Formula	Symmetry	System	measured	Functional	Remark	Result
Ca4MgZnO6	C2/m	-	-	r2SCAN+D3(BJ)	-	mean high-frequency relative permittivity 3.692; n_∞ (orientational average) 1.921
Sb2O5	Fdd2	-2% biaxial strain in the (001) plane	unstrained Sb2O5 (phase not stated): refractive index = 2 (mean index)	r2SCAN+D3(BJ)-ATM	-	mean high-frequency relative permittivity 3.849; n_∞ (orientational average) 1.962
Föppl-structure LiO	-	-1% biaxial strain in the (11-20) plane	-	DFT-LDA	-	mean high-frequency relative permittivity 3.204; n_∞ (orientational average) 1.790
BaRaPb2F8	P4/mmm	-	-	DFT (PBEsol)	-	mean high-frequency relative permittivity 2.890; n_∞ (orientational average) 1.700; Δn (n_e − n_o) -0.021
Cs2PoBr6	Fm-3m	-	-	r2SCAN meta-GGA	-	mean high-frequency relative permittivity 3.555; n_∞ (orientational average) 1.886; Δn (n_e − n_o) 0.000
LiZn2GaS4	I-42m	at 15 GPa	-	SOGGA	-	mean high-frequency relative permittivity 5.765; n_∞ (orientational average) 2.401; Δn (n_e − n_o) 0.017
Fr3HF2	P-3m1	-	-	DFT (PBEsol)	-	mean high-frequency relative permittivity 2.946; n_∞ (orientational average) 1.716; Δn (n_e − n_o) 0.005
MgBe2ZnS4	P-42m	-	-	PBEsol+U	-	mean high-frequency relative permittivity 5.140; n_∞ (orientational average) 2.267; Δn (n_e − n_o) 0.013
Cd3PBrI2	Pm	-0.75% uniaxial strain along [010]	-	DFT (PBEsol)	doubtful	mean high-frequency relative permittivity 5.534; n_∞ (orientational average) 2.353
Ba2ZrPbO6	Fm-3m	-	-	DFT-LDA	-	mean high-frequency relative permittivity 5.090; n_∞ (orientational average) 2.256; Δn (n_e − n_o) 0.000
Na3GaP2O8	C2/m	on the lattice of Na3InP2O8	-	r2SCAN+D3(BJ)-ATM	-	mean high-frequency relative permittivity 2.615; n_∞ (orientational average) 1.617
ordered Sc0.625In0.375N	Immm	-	-	DFT (PBEsol)	doubtful	mean high-frequency relative permittivity 10.07; direction-averaged lattice contribution to the thermal conductivity at room temperature 12.29 W/m·K; isotropic average of the lattice thermal conductivity tensor at room temperature in the absence of isotopic disorder 12.30 W/m·K; n_∞ (orientational average) 3.173
MgCdZnSe2S	P1	-	-	r2SCAN+D3(BJ)	-	mean high-frequency relative permittivity 5.323; n_∞ (orientational average) 2.307
Cs2KRbCa4Sb4	I4mm	-1.5% uniaxial strain along [100]	-	r2SCAN+D4	-	mean high-frequency relative permittivity 5.495; n_∞ (orientational average) 2.344
CsRb3Sr2Ca2As4	Fmm2	at 1.5 GPa	-	r2SCAN+D3(BJ)-ATM	-	mean high-frequency relative permittivity 5.320; n_∞ (orientational average) 2.306
Mg3BN3	P4/mmm	-	-	r2SCAN meta-GGA	doubtful	mean high-frequency relative permittivity 4.652; n_∞ (orientational average) 2.157
Ga3BP4	R3m	+1% uniaxial strain along [0001]	-	DFT (PBEsol)	doubtful	mean high-frequency relative permittivity 10.77; n_∞ (orientational average) 3.281
In2AlP2As	P3m1	-	-	DFT (PBEsol)	doubtful	mean high-frequency relative permittivity 10.87; direction-averaged lattice contribution to the thermal conductivity at room temperature 31.27 W/m·K; κ_L (⊥ c, 300 K) 33.89 W/m·K; c-axis phonon thermal conductivity κ_ph at room temperature 26.01 W/m·K; isotropic average of the lattice thermal conductivity tensor at room temperature in the absence of isotopic disorder 31.37 W/m·K; n_∞ (orientational average) 3.297
2H-SiC	-	+6.75% shear strain between [11-20] and [1-100]	unstrained SiC (2H, P63mc): refractive index = 2.6686 (at 500 nm); unstrained SiC (P63mc): electronic permittivity = 6.84 (along c, long-wavelength limit of Cauchy fit to measured indices)	PBEsol+D3(BJ)	-	mean high-frequency relative permittivity 7.188; n_∞ (orientational average) 2.681
SnHg4Se5	I-4	-	-	DFT (PBEsol)	doubtful	mean high-frequency relative permittivity 14.42; n_∞ (orientational average) 3.797
Ba3SiSe4O	R3m	-	-	DFT (PBEsol)	-	mean high-frequency relative permittivity 5.459; n_∞ (orientational average) 2.336; Δn (n_e − n_o) -0.234
Ga4SeSTe4	P1	-	-	r2SCAN meta-GGA	-	mean high-frequency relative permittivity 7.728; n_∞ (orientational average) 2.780
RbKAgSb	Ama2	-	-	r2SCAN meta-GGA	-	mean high-frequency relative permittivity 6.250; n_∞ (orientational average) 2.500
ordered ZnSe0.2Te0.8	Imm2	-	-	DFT (PBEsol)	doubtful	mean high-frequency relative permittivity 8.861; direction-averaged lattice contribution to the thermal conductivity at room temperature 10.77 W/m·K; isotropic average of the lattice thermal conductivity tensor at room temperature in the absence of isotopic disorder 11.07 W/m·K; n_∞ (orientational average) 2.977
Mg5Se3Te2	Imm2	-	-	r2SCAN meta-GGA	-	mean high-frequency relative permittivity 4.602; n_∞ (orientational average) 2.145
Hg2SiSe3S	P1	-	-	DFT (PBEsol)	doubtful	mean high-frequency relative permittivity 9.546; n_∞ (orientational average) 3.090
MgLiVO4	Cmcm	-	-	r2SCAN+D3(BJ)-ATM	-	mean high-frequency relative permittivity 3.424; n_∞ (orientational average) 1.850
Ag2UO4	I4/mmm	-	-	BLYP	-	mean high-frequency relative permittivity 6.019; n_∞ (orientational average) 2.453
Cs2Rb2HFBr2	P2/m	-	-	EV93	-	mean high-frequency relative permittivity 2.466; n_∞ (orientational average) 1.570
Ba4HfGe3O12	P4/mmm	-	-	DFT-LDA	-	mean high-frequency relative permittivity 5.040; n_∞ (orientational average) 2.245
FrCsAgGaF6	F-43m	-	-	r2SCAN+D3(BJ)-ATM	-	mean high-frequency relative permittivity 2.592; n_∞ (orientational average) 1.610; Δn (n_e − n_o) 0.000
In3GaAl2P4As2	Cm	-	-	r2SCAN meta-GGA	-	mean high-frequency relative permittivity 9.325; n_∞ (orientational average) 3.054